Computed values

At the GGA-PBEsol level, ordered ZnTe₀.₇₅S₀.₂₅ (P-43m, cubic) shows a calculated band gap of 1.02 eV.
At the GGA-PBE level, B substituting for Ge (site 5 of 7) in SiGe7 (P3m1) (1 in 28) (remark: doubtful: it includes the strain energy of another functional's geometry) shows a substitution energy of 0.96 eV.
According to GGA-PBE, the (001) surface of NiFe (Cccm) (3.7 Å film) has a work function of 4.15 eV.
At the HSE06@PBE level, BaCdSbF(100) (P4/nmm, tetragonal) (4.6 Å thin film) shows an ionization potential of 4.01 eV.
According to GGA-PBEsol, ScIn₃Al₂N₆ (Cm, monoclinic) has a mean distance from Al to its 4 nearest neighbours of 1.953 Å.
According to DFT-LDA, TaWMo (Fmm2, orthorhombic) has an energy of formation of -0.09 eV per atom.
At the GGA-PBEsol level, cadmium on the aluminum site (Cd_{Al}) in AlB₂N₃ (I-4m2, tetragonal) (1/5 substitution) shows a substitution energy of 6.31 eV.
At the GGA-PBE level, In₂GaAl₃P₆ (Cm, monoclinic) shows a density of 3.469 g/cm³, a mean distance to the nearest neighbour of 2.408 Å, a lattice constant a of 6.924 Å, a lattice constant b of 12.00 Å, a lattice constant c of 6.919 Å and a β of the conventional cell of 109.5 °.
According to GGA-PBE, cobalt on the iridium site (Co_{Ir}) in Lu₂IrAgBi₂ (R3m, rhombohedral) (1/4 substitution) has a density of states within about 0.4 eV of the Fermi level of 0.170 states/eV per atom.
At the r²SCAN level, Cl substituting for Te (site 2 of 6) in a sheet of BiSb3Te6 (1 in 12) (remark: doubtful) shows a work function of 4.45 eV.
According to TPSS, WVC (P3m1, trigonal) has a density of states within about 0.4 eV of the Fermi level of 0.468 states/eV per atom.
According to r²SCAN, potassium wolframate (K₂WO₄) (C2/m, monoclinic) has a lattice constant a of 12.40 Å, a lattice constant b of 6.094 Å, a lattice constant c of 7.540 Å, a density of 4.220 g/cm³, a mean distance to the nearest neighbour of 2.043 Å and a β of the conventional cell of 115.7 °. In experiments on K2WO4 (C2/m), a = 12.39, b = 6.105, c = 7.56 Å (crystal structure determination, on the paper's own axes) and the density is 4.208 g/cm³ (monoclinic).
At the PET-OMat-S (machine-learned potential) level, neutral antisite hafnium on the niobium sublattice (Hf_{Nb}) in Hf₂Ti₂NbN₅ (Imm2, orthorhombic) (50-site supercell, all Δμ = 0 relative to the elemental phases) shows a defect formation energy of -1.83 eV.
According to AM05, a thin (100)-oriented layer of TiAl₄ (~11 Å thick ({210} of the parent cubic lattice), outermost Al replaced by Ru) has a density of states within about 0.2 eV of the Fermi level of 0.716 states/eV per atom.
At the DFT-LDA level, tungsten on the chromium site (W_{Cr}) in cubic Laves phase NbCr₂ (1/16 substitution) (remark: doubtful: it includes the strain energy of another functional's geometry) shows a substitution energy of 0.32 eV.
At the PBE+D3(BJ) level, BiSbTe₃ (R3m, rhombohedral) shows a lattice constant a of 4.330 Å and a lattice constant c of 30.05 Å.